First-principles data

cubic Al2BeS4 (space group Fd-3m), temperature: 300
functional: r2SCAN meta-GGA
lattice thermal conductivity along c at 300 K by the Boltzmann equation in r2SCAN: 14.25 W/(m K)

tetragonal Mg2SSe (space group P-4m2), temperature: 300
functional: r2SCAN meta-GGA
lattice thermal conductivity along c at 300 K by the Boltzmann equation in r2SCAN: 17.77 W/(m K)

InGa2AlSb4 (space group I-42m), temperature: 300
functional: r2SCAN+rVV10
lattice thermal conductivity along c at 300 K by the Boltzmann equation in r2SCAN: 15.58 W/(m K)

rhombohedral Al5Ga3O12 (space group R3), temperature: 300
functional: r2SCAN meta-GGA
lattice thermal conductivity along c at 300 K by the Boltzmann equation in r2SCAN: 15.89 W/(m K)

zinc-blende aluminum phosphide, temperature: 300
functional: r2SCAN+rVV10
lattice thermal conductivity along c at 300 K by the Boltzmann equation in r2SCAN: 105.66 W/(m K)
experiment: thermal conductivity = 0.9 W/(cm K), or 90 W/(m K) (300 K)

rhombohedral AlB2GaO6 (space group R-3), temperature: 300
functional: r2SCAN meta-GGA
lattice thermal conductivity along c at 300 K by the Boltzmann equation in r2SCAN: 19.63 W/(m K)

half-Heusler HfIrSb, temperature: 300
functional: r2SCAN meta-GGA
lattice thermal conductivity along c at 300 K by the Boltzmann equation in r2SCAN: 22.33 W/(m K)

orthorhombic Cl3MgNa (space group Pnma), temperature: 300
functional: r2SCAN meta-GGA
lattice thermal conductivity along c at 300 K by the Boltzmann equation in r2SCAN: 1.21 W/(m K)

HfSnO4 (space group P2/c), temperature: 300
functional: r2SCAN meta-GGA
lattice thermal conductivity along c at 300 K by the Boltzmann equation in r2SCAN: 18.24 W/(m K)

tetragonal Cd4S3Se (space group I-42m), temperature: 300, grain: 50
functional: r2SCAN meta-GGA
lattice thermal conductivity along c at 300 K by the Boltzmann equation in r2SCAN: 8.66 W/(m K)
share of the lattice thermal conductivity in r2SCAN at 300 K that is left in grains of 50 nm: 30 %

tetragonal Ba11O24RaTe4 (space group I41/a), temperature: 300
functional: r2SCAN+rVV10
lattice thermal conductivity along c at 300 K by the Boltzmann equation in r2SCAN: 0.63 W/(m K)

rhombohedral As3Cd3GeHg3Se12Tl (space group R3), temperature: 300
functional: r2SCAN+rVV10
lattice thermal conductivity along c at 300 K by the Boltzmann equation in r2SCAN: 0.22 W/(m K)

rhombohedral Al4N5Sc (space group R3m), temperature: 300, grain: 20
functional: r2SCAN meta-GGA
lattice thermal conductivity along c at 300 K by the Boltzmann equation in r2SCAN: 38.00 W/(m K)

orthorhombic tetraindium triselenide (space group Pnnm), temperature: 300
functional: r2SCAN+rVV10
lattice thermal conductivity along c at 300 K by the Boltzmann equation in r2SCAN: 1.23 W/(m K)
experiment: thermal conductivity = 0.84 W/(m K) (polycrystal, 323 K, less the electrons' part, laser flash)

hexagonal molybdenum dioxide (space group P63/mmc), temperature: 300
functional: r2SCAN+D4
lattice thermal conductivity along c at 300 K by the Boltzmann equation in r2SCAN: 2.99 W/(m K)

wurtzite aluminum antimonide, temperature: 300
functional: r2SCAN+rVV10
lattice thermal conductivity along c at 300 K by the Boltzmann equation in r2SCAN: 43.93 W/(m K)
experiment: AlSb (F-43m): thermal conductivity = 0.59 W/(cm K) (298 K)